{"compound": "ordered W0.5Mo0.5N", "space_group": "P3m1, No. 156", "system": "+2.4% biaxial strain in the (0001) plane, other dimensions held", "method": "PBE", "density of states within about 0.4 eV of the Fermi level [states/eV per atom]": 0.751, "energy relative to the unstrained cell [meV/atom]": 21.50, "mean in-plane stress, positive in tension [GPa]": 11.29}
{"compound": "RuRh", "space_group": "C2", "system": "at 12 GPa", "method": "LAK", "density of states within about 0.2 eV of the Fermi level [states/eV per atom]": 0.873}
{"compound": "MnNiCr2O6", "space_group": "R3", "method": "PBE+U", "volume [Å³/atom]": 10.1}
{"compound": "Li3Cu3PAs", "space_group": "P3m1", "system": "-1% uniaxial strain along [1-100]", "method": "PBEsol", "volume [Å³/atom]": 13.3}
{"compound": "ordered W0.5Mo0.5S2", "space_group": "P-3m1, No. 164", "method": "LDA (VWN)", "theoretical band gap [eV]": 0.82, "observed": "W0.5Mo0.5S2 (alloy, P63/mmc): band gap 1.4 eV (photoluminescence at ambient conditions)"}
{"compound": "lanthanum scandium aluminum oxide (LaScAl2O6)", "space_group": "I-42m, No. 121", "method": "optB86b-vdW", "theoretical smallest direct gap [eV]": 3.116}
{"compound": "TiMg", "space_group": "Pm-3m", "method": "MACE-MPA-0 (machine-learned potential)", "remark": "without LO-TO splitting", "highest zone-center phonon frequency [cm-1]": 295}
{"compound": "ordered Ta0.5Nb0.5P", "space_group": "Imm2, No. 44", "method": "MACE-MPA-0 (machine-learned potential)", "bulk modulus [GPa]": 207}
{"compound": "intermetallic NiCu7", "space_group": "Cmmm, No. 65", "method": "MACE-MPA-0 (machine-learned potential)", "bulk modulus [GPa]": 136}
{"compound": "Tl2Ba2CuO6", "space_group": "I4/mmm", "system": "-1.5% biaxial strain in the (100) plane", "method": "PET-OMAD-S (machine-learned potential)", "volume [Å³/atom]": 15.4, "observed": "unstrained Tl2Ba2CuO6 (Cmce): volume 15.87 Å³/atom (diffraction)"}
{"compound": "Ti4Al2CN", "space_group": "P-3m1", "system": "+2.25% biaxial strain in the (0001) plane, other dimensions held", "method": "PET-OMat-S (machine-learned potential)", "energy relative to the unstrained cell [meV/atom]": 13.98, "mean in-plane stress, positive in tension [GPa]": 6.991}
{"compound": "AuBr", "space_group": "P63mc", "method": "r2SCAN+D3(BJ)", "remark": "doubtful: the gap is so narrow that the bands may be crossed or inverted", "theoretical smallest direct gap [eV]": 0.130}
{"compound": "CuFeS2O8", "space_group": "C2/m, No. 12", "method": "PBEsol", "mean distance from the Cu site to its 2 nearest neighbours [Å]": 1.930}
{"compound": "gallium indium nitride (Ga2InN3)", "space_group": "P-3m1, No. 164", "method": "PBEsol", "formation energy [eV/atom]": 0.00}
{"compound": "ordered Cd0.6Zn0.4Se", "space_group": "R3m, No. 160", "system": "+0.5% biaxial strain in the (11-20) plane", "method": "SevenNet-0 (machine-learned potential)", "volume [Å³/atom]": 27.5}
{"compound": "Pt2Sb3", "space_group": "P63/mmc", "method": "SevenNet-0 (machine-learned potential)", "volume [Å³/atom]": 22.9}
{"compound": "TaOSe", "space_group": "Pmn21, No. 31", "method": "PBEsol", "formation energy [eV/atom]": -1.43}
{"compound": "cubic stannic oxide", "space_group": "Pa-3, No. 205", "method": "HSE06@PBE", "theoretical smallest direct gap [eV]": 2.010, "observed": "SnO2 (P42/mnm): band gap 3.6 eV (bulk)"}
{"compound": "ordered Ge0.25Si0.75O2", "space_group": "C2, No. 5", "system": "on the lattice of SnSi3O8", "method": "PBE", "hole mass (harmonic mean over directions) [m_e]": 2.463}
{"compound": "anti-K2NiF4-type Ba4Sb2O", "method": "LDA", "shear modulus (Hill average) [GPa]": 23.56, "Young's modulus (Hill average) [GPa]": 60.21, "elastic constant C11 [GPa]": 91.10, "elastic constant C12 [GPa]": 25.98, "elastic constant C13 [GPa]": 24.96}
{"compound": "calcium magnesium silicide (CaMgSi)", "space_group": "Pnma, No. 62", "method": "PBEsol", "longest distance from Ca to its first shell of neighbours [Å]": 3.458}
{"compound": "Ga4I7", "space_group": "R-3m", "system": "on the lattice of Ga4Br7", "method": "PBEsol", "hole mass (harmonic mean over directions) [m_e]": 0.623}
{"compound": "MnPdF4", "space_group": "Cmmm", "system": "spins alternating (110) planes", "method": "PBEsol", "net magnetic moment [μB/atom]": 0.00}
{"compound": "tetragonal TiRh", "method": "PBE", "density of states within about 0.2 eV of the Fermi level [states/eV per atom]": 1.265, "mean Fermi velocity [10⁵ m/s]": 3.476}